## Au2PbP2 (Cmcm, No. 63)
LAK results
near-Fermi-level density of states (DOS, window half-width ≈ 0.4 eV): 0.308 states/eV per atom

## Ga2AlAs3 (Imm2), (100) surface, 4.0 Å film
r2SCAN meta-GGA results
average nearest-neighbor distance ⟨dNN⟩: 2.385 Å
film thickness measured between the outermost atomic centers: 2.475 Å
min. internuclear distance: 2.383 Å

## Ni2GeSi(100) surface (Pmn21, No. 31), 6.7 Å slab
DFT-LDA results
remark: doubtful: it includes the strain energy of another functional's geometry
surface energy σ: 2.1 J/m2

## In2PAs (R-3m), (11-20) surface, 3.9 Å film
DFT (PBEsol) results
surface energy σ: 0.6 J/m2

## GaAlP2 (I-42d), (110) surface, 9.6 Å film
DFT (PBE) results
surface energy σ: 0.8 J/m2

## FeMn (Pm-3m), neutral Fe vacancy, 32-atom cell, Fe-rich
MACE-MPA-0 (machine-learned potential) results
energy of formation: 1.5 eV

## rock-salt ZrC (Fm-3m), (110) surface, 8.3 Å film
optB86b-vdW results
near-Fermi-level density of states (DOS, window half-width ≈ 0.2 eV): 0.455 states/eV per atom

## Li3InGa(11-20) surface (R3m, No. 160), 9.0 Å slab
DFT (PBEsol) results
work function: 3.8 eV

## wurtzite-derived zinc silicon nitride, point defect Al_Si, 1 in every 8 substituted
PET-OMat-S (machine-learned potential) results
substitution energy E_sub: 0.9 eV

## SrCa3O4(010) surface (C2/m, No. 12), 5.2 Å slab
PBE+D3 results
calculated lowest direct band-gap energy E_dir: 1.370 eV

## Hf2ZrC2N (C2/m, No. 12)
r2SCAN meta-GGA results
near-Fermi-level density of states (DOS, window half-width ≈ 0.4 eV): 0.191 states/eV per atom
formation energy referenced to the C2/m phases of Hf2ZrN3 and Hf2ZrC3: -67.81 meV per atom

## In3PAs2(11-20) surface (P3m1, No. 156), 8.5 Å slab
PW91 results
CBM depth below vacuum: 4.0 eV

## Ti2CoNiSi2 (Pmn21, No. 31)
DFT (PBE) results
formation energy from the elements: -0.8 eV/atom

## TiNbCN (R3m), (11-20) surface, 6.1 Å film
DFT (PBEsol) results
surface energy σ: 3.2 J/m2

## SbSI (antimony sulfoiodide) (P21/m, No. 11)
PBE+D3(BJ) results
calculated E_gap: 1.4 eV
expt.: SbSI (paraelectric orthorhombic Pnma): band gap = 1.89 eV (single crystal, 300 K, optical absorption spectroscopy)

## Al2Ga6Te3Se3S2 (Pm)
PBE+D4 results
CBM effective mass: 0.16 m0

## ScGaAl2P4 (P4/mmm), (110) surface, 7.7 Å film
r2SCAN meta-GGA results
remark: doubtful
near-Fermi-level density of states (DOS, window half-width ≈ 0.2 eV): 0.231 states/eV per atom

## rhombohedral Sb (R-3m), (11-20) surface, 6.6 Å film
r2SCAN meta-GGA results
ionization energy: 4.8 eV

## 1T-SnSSe, two-dimensional crystal, 3-layer-thick film
PBEsol+D3 results
remark: doubtful
CBM depth below vacuum: 6.2 eV

## SnSiO4(100) surface (I-4, No. 82), 10.5 Å slab
r2SCAN meta-GGA results
ionization energy: 8.0 eV

## Ta4N5 (I4/m), (001) surface, 8.5 Å film
r2SCAN meta-GGA results
surface energy σ: 1.7 J/m2

## zinc-blende aluminum nitride(110) surface, 7.8 Å slab
DFT (PBE) results
surface energy σ: 2.2 J/m2

## GaCl2 (gallium dichloride) (Pnna, No. 52), (001) slab, 14.2 Å slab
WC results
remark: doubtful: it includes the strain energy of another functional's geometry
surface energy σ: 0.1 J/m2

## MgAg3 (I4/mmm, No. 139), point defect Mg_Ag^× (site 1 of 2), 32 atoms per supercell
DFT (PBEsol) results
near-Fermi-level density of states (DOS, window half-width ≈ 0.4 eV): 0.280 states/eV per atom

## HfTaSe4 (P-3m1), P substituting for Se (next to 3 Hf), 1 in 16
PET-OMat-S (machine-learned potential) results
remark: doubtful: it includes the strain energy of another functional's geometry
substitution energy E_sub: 1.6 eV

## In8Al4P10SbAs (Cm)
PET-OMat-S+D3(BJ) (machine-learned potential) results
formation energy from the elements: -0.3 eV/atom

## TiTaAl4(100) surface (P2/m, No. 10), 12.1 Å slab
DFT (PBE) results
remark: doubtful: it includes the strain energy of another functional's geometry
surface energy σ: 1.7 J/m2

## TaW(100) surface (Cmmm, No. 65), 9.7 Å slab
DFT (PBE) results
average nearest-neighbor distance ⟨dNN⟩: 2.717 Å
film thickness measured between the outermost atomic centers: 7.983 Å
min. internuclear distance: 2.654 Å

## Ti2CuAl(110) surface (Pmmm, No. 47), 9.2 Å slab
SevenNet-l3i5 (machine-learned potential) results
surface energy σ: 1.4 J/m2

## Al3PSb2 (Cm, No. 8), point defect As_P, 1 in every 5 substituted
DFT (PBEsol) results
lattice parameter along the a axis: 7.267 Å
cell parameter along the b axis: 12.62 Å
cell length c: 4.199 Å
mean distance between the dopant and its 4 nearest neighbours: 2.486 Å
change in average atomic volume: 0.785 %

## HfSSe (P3m1, No. 156), two-dimensional crystal, number of layers: 1
PBE+D3(BJ) results
calculated E_gap: 0.7 eV

## MoSe2 (molybdenum diselenide), point defect Fe_Mo in a sheet, 14.3% Fe doping
DFT (PBE) results
cell spin magnetic moment: 2 Bohr magnetons
maximum local spin moment: 1.523 Bohr magnetons